Computed values

C12H14N4O6Zn [P-1]
functional: rVV10
volume: 9.4 Å³/atom
observed: volume = 10.34 Å³/atom (273 K, diffraction)